Ta2In3 [P4/m, No. 83] by MACE-MPA-0 (machine-learned potential) → elastic stiffness constant C44 55.37 GPa, Poisson's ratio from the Hill-averaged bulk and shear moduli 0.372, isotropic aggregate VP 3.833 km/s, transverse elastic wave velocity in the polycrystal 1.732 km/s, Debye temperature ΘD from the average sound velocity 214.0 K
VMnCoGe [P4mm, No. 99] by MACE-MPA-0 (machine-learned potential) → elastic stiffness constant C44 95.71 GPa, Poisson's ratio from the Hill-averaged bulk and shear moduli 0.320, isotropic aggregate VP 5.563 km/s, transverse elastic wave velocity in the polycrystal 2.862 km/s, Debye temperature ΘD from the average sound velocity 417.4 K
AuNi2VS4 [P-42m, No. 111] by PET-OMat-S (machine-learned potential) → elastic stiffness constant C44 10.39 GPa, Poisson's ratio from the Hill-averaged bulk and shear moduli 0.309, isotropic aggregate VP 3.717 km/s, transverse elastic wave velocity in the polycrystal 1.956 km/s, Debye temperature ΘD from the average sound velocity 238.0 K
La2CrAlO6 [P4/mmm, No. 123], in the Ac2CrAlO6 lattice by DFT (r2SCAN) → elastic stiffness constant C44 114.1 GPa, largest atomic spin magnetic moment 2.487 μ_B, Poisson's ratio from the Hill-averaged bulk and shear moduli 0.220, isotropic aggregate VP 7.044 km/s, transverse elastic wave velocity in the polycrystal 4.219 km/s, Debye temperature ΘD from the average sound velocity 609.2 K
Hf2PtTe6 [R-3, No. 148] by r2SCAN+D3(BJ) → elastic stiffness constant C44 9.08 GPa, Poisson's ratio from the Hill-averaged bulk and shear moduli 0.271
rock-salt InAs [Fm-3m], at 1 GPa by vdW-DF-C09 → elastic stiffness constant C44 17.28 GPa, Poisson's ratio from the Hill-averaged bulk and shear moduli 0.320, isotropic aggregate VP 4.040 km/s, transverse elastic wave velocity in the polycrystal 2.079 km/s, Debye temperature ΘD from the average sound velocity 243.5 K [measured: InAs (F-43m) at ambient pressure: Poisson's ratio 0.282 (isotropic average of measured elastic constants), longitudinal speed of sound 4.2 km/s, transverse speed of sound 2.35 km/s; InAs (cubic, F-43m) at ambient pressure: Debye temperature 248 K (300 K)]
SnIn4Se7 [P-3m1] by rev-vdW-DF2 → elastic stiffness constant C44 13.11 GPa, Poisson's ratio from the Hill-averaged bulk and shear moduli 0.300
ZrNbPt12Sb2 [I4/mmm] by PET-OMat-S (machine-learned potential) → elastic stiffness constant C44 64.56 GPa, Poisson's ratio from the Hill-averaged bulk and shear moduli 0.379, isotropic aggregate VP 3.818 km/s, transverse elastic wave velocity in the polycrystal 1.686 km/s, Debye temperature ΘD from the average sound velocity 221.6 K
In5Al2N3As4 [R3m, No. 160] by PET-OMAD-S (machine-learned potential) → elastic stiffness constant C44 27.14 GPa, Poisson's ratio from the Hill-averaged bulk and shear moduli 0.323, theoretical Vickers hardness (Hv, empirical model) 4.694 GPa, isotropic aggregate VP 4.636 km/s, transverse elastic wave velocity in the polycrystal 2.371 km/s, Debye temperature ΘD from the average sound velocity 287.5 K
Ti2MnPt2CuSn2 [P-4m2, No. 115] by MACE-MPA-0 (machine-learned potential) → elastic stiffness constant C44 39.23 GPa, Poisson's ratio from the Hill-averaged bulk and shear moduli 0.363, isotropic aggregate VP 4.110 km/s, transverse elastic wave velocity in the polycrystal 1.904 km/s, Debye temperature ΘD from the average sound velocity 252.8 K
RbIrF6 [R-3m] by SevenNet-0 (machine-learned potential) → elastic stiffness constant C44 1.30 GPa, Poisson's ratio from the Hill-averaged bulk and shear moduli 0.394
Cu6Hf2TaAs6 [P-31m] by PET-MAD-S 1.6 (machine-learned potential) → elastic stiffness constant C44 38.36 GPa, Poisson's ratio from the Hill-averaged bulk and shear moduli 0.327, isotropic aggregate VP 4.467 km/s, transverse elastic wave velocity in the polycrystal 2.263 km/s, Debye temperature ΘD from the average sound velocity 296.3 K
CaHgPH [P63mc] by MACE-MPA-0 (machine-learned potential) → elastic stiffness constant C44 31.72 GPa, Poisson's ratio from the Hill-averaged bulk and shear moduli 0.271, isotropic aggregate VP 3.953 km/s, transverse elastic wave velocity in the polycrystal 2.214 km/s, Debye temperature ΘD from the average sound velocity 272.8 K
MgGdPd4In2 [R-3m, No. 166] by MACE-MPA-0 (machine-learned potential) → elastic stiffness constant C44 19.14 GPa, Poisson's ratio from the Hill-averaged bulk and shear moduli 0.387, isotropic aggregate VP 3.707 km/s, transverse elastic wave velocity in the polycrystal 1.595 km/s, Debye temperature ΘD from the average sound velocity 202.5 K
Hg3Zn2STe4 [R3m, No. 160] by Stillinger-Weber (force field) → elastic stiffness constant C44 15.86 GPa, Poisson's ratio from the Hill-averaged bulk and shear moduli 0.356, isotropic aggregate VP 3.068 km/s, transverse elastic wave velocity in the polycrystal 1.452 km/s, Debye temperature ΘD from the average sound velocity 157.8 K
CdGaAsSe [R3m], on the lattice of CdGaSbSe by DFT (r2SCAN) → elastic stiffness constant C44 23.17 GPa, Poisson's ratio from the Hill-averaged bulk and shear moduli 0.191, isotropic aggregate VP 3.688 km/s, transverse elastic wave velocity in the polycrystal 2.280 km/s, Debye temperature ΘD from the average sound velocity 244.0 K
Ta3Y2S6 [R32, No. 155] by PET-MAD-S 1.6 (machine-learned potential) → elastic stiffness constant C44 83.68 GPa, Poisson's ratio from the Hill-averaged bulk and shear moduli 0.242, isotropic aggregate VP 5.315 km/s, transverse elastic wave velocity in the polycrystal 3.100 km/s, Debye temperature ΘD from the average sound velocity 383.6 K
Mg2AgO6Br [R3, No. 146] by SevenNet-l3i5 (machine-learned potential) → elastic stiffness constant C44 43.52 GPa, Poisson's ratio from the Hill-averaged bulk and shear moduli 0.333, isotropic aggregate VP 6.132 km/s, transverse elastic wave velocity in the polycrystal 3.069 km/s, Debye temperature ΘD from the average sound velocity 457.2 K
Zn3Ga2Se6 [R3, No. 146] by PET-MAD-S 1.6 (machine-learned potential) → elastic stiffness constant C44 22.92 GPa, Poisson's ratio from the Hill-averaged bulk and shear moduli 0.256, isotropic aggregate VP 3.924 km/s, transverse elastic wave velocity in the polycrystal 2.248 km/s, Debye temperature ΘD from the average sound velocity 257.9 K
CdHg2Zn2Se5 [R3m, No. 160] by PET-OMat-S (machine-learned potential) → elastic stiffness constant C44 16.36 GPa, Poisson's ratio from the Hill-averaged bulk and shear moduli 0.330, isotropic aggregate VP 3.358 km/s, transverse elastic wave velocity in the polycrystal 1.693 km/s, Debye temperature ΘD from the average sound velocity 186.8 K
HfPd9Si2 [P4/mmm, No. 123] by PET-MAD-S 1.6 (machine-learned potential) → elastic stiffness constant C44 83.45 GPa, Poisson's ratio from the Hill-averaged bulk and shear moduli 0.327, isotropic aggregate VP 4.830 km/s, transverse elastic wave velocity in the polycrystal 2.447 km/s, Debye temperature ΘD from the average sound velocity 333.1 K
MnIr2Al3 [P4/mmm] by MACE-MPA-0 (machine-learned potential) → elastic stiffness constant C44 129.6 GPa, Poisson's ratio from the Hill-averaged bulk and shear moduli 0.238, isotropic aggregate VP 5.270 km/s, transverse elastic wave velocity in the polycrystal 3.091 km/s, Debye temperature ΘD from the average sound velocity 430.9 K
Ba2CoWO6 [Fm-3m, No. 225] by DFT (r2SCAN) → elastic stiffness constant C44 93.34 GPa, largest atomic spin magnetic moment 2.692 μ_B, Poisson's ratio from the Hill-averaged bulk and shear moduli 0.364, isotropic aggregate VP 5.133 km/s, transverse elastic wave velocity in the polycrystal 2.376 km/s, Debye temperature ΘD from the average sound velocity 336.8 K [measured: ordered moment 2 μB (cubic double perovskite, rock-salt ordered, powder, for Co, 2 K, neutron diffraction)]
Co2AgCu3 [P4/mmm, No. 123] by PET-OMat-S (machine-learned potential) (remark: doubtful: the cell is unstable against strain in DFT) → elastic stiffness constant C44 71.63 GPa, Poisson's ratio from the Hill-averaged bulk and shear moduli 0.347, isotropic aggregate VP 4.771 km/s, transverse elastic wave velocity in the polycrystal 2.306 km/s, Debye temperature ΘD from the average sound velocity 332.1 K
WPd8 [I4/mmm, No. 139], in the WRu8 lattice by MACE-MPA-0 (machine-learned potential) → elastic stiffness constant C44 136.7 GPa, Poisson's ratio from the Hill-averaged bulk and shear moduli 0.348, isotropic aggregate VP 5.466 km/s, transverse elastic wave velocity in the polycrystal 2.639 km/s, Debye temperature ΘD from the average sound velocity 364.0 K
LaAsS4 [I41/a, No. 88] by SevenNet-0 (machine-learned potential) → elastic stiffness constant C44 18.50 GPa, Poisson's ratio from the Hill-averaged bulk and shear moduli 0.362, isotropic aggregate VP 4.522 km/s, transverse elastic wave velocity in the polycrystal 2.102 km/s, Debye temperature ΘD from the average sound velocity 245.3 K
K2ZnGeSe4 [P4/nbm, No. 125] by SevenNet-0 (machine-learned potential) → elastic stiffness constant C44 5.79 GPa, Poisson's ratio from the Hill-averaged bulk and shear moduli 0.312, isotropic aggregate VP 2.723 km/s, transverse elastic wave velocity in the polycrystal 1.425 km/s, Debye temperature ΘD from the average sound velocity 156.8 K
LaV2Si2C [P4/mmm, No. 123] by MACE-MPA-0 (machine-learned potential) → elastic stiffness constant C44 87.09 GPa, Poisson's ratio from the Hill-averaged bulk and shear moduli 0.249, isotropic aggregate VP 6.943 km/s, transverse elastic wave velocity in the polycrystal 4.015 km/s, Debye temperature ΘD from the average sound velocity 531.2 K
Rb2SnH5F [I4mm, No. 107] by PET-MAD-S 1.6 (machine-learned potential) → elastic stiffness constant C44 8.07 GPa, Poisson's ratio from the Hill-averaged bulk and shear moduli 0.264, isotropic aggregate VP 2.772 km/s, transverse elastic wave velocity in the polycrystal 1.571 km/s, Debye temperature ΘD from the average sound velocity 199.1 K
BaAgSn6 [P4/mmm, No. 123] by PET-OMAD-S (machine-learned potential) → elastic stiffness constant C44 1.38 GPa, Poisson's ratio from the Hill-averaged bulk and shear moduli 0.453
TaZnAl2 [I4/mmm, No. 139] by SevenNet-l3i5 (machine-learned potential) → elastic stiffness constant C44 50.02 GPa, Poisson's ratio from the Hill-averaged bulk and shear moduli 0.370, isotropic aggregate VP 4.802 km/s, transverse elastic wave velocity in the polycrystal 2.183 km/s, Debye temperature ΘD from the average sound velocity 293.0 K
Mn2Co4Pd [R3m, No. 160] by MACE-MPA-0 (machine-learned potential) → elastic stiffness constant C44 65.14 GPa, Poisson's ratio from the Hill-averaged bulk and shear moduli 0.270, isotropic aggregate VP 5.126 km/s, transverse elastic wave velocity in the polycrystal 2.880 km/s, Debye temperature ΘD from the average sound velocity 419.2 K